La5PdSe4 (lanthanum palladium selenide) (space group #139) was studied in r²SCAN+rVV10, where its cell volume per atom equals 28.1 Å3/atom. Within DFT-r2SCAN, YNi3Al2 intermetallic (space group #191) is found to have a cell volume per atom of 14.7 Å3/atom. Within r²SCAN+rVV10, Ba2MgBiSb (space group Cmc21) is found to have a cell volume per atom of 38.8 Å3/atom. C6H16Cl4CoN2 (space group #15) was studied in r²SCAN+rVV10, where its cell volume per atom equals 10.4 Å3/atom. As measured, C6H16Cl4CoN2 (C2/c) has a volume of 10.96 Å³/atom (293 K, diffraction).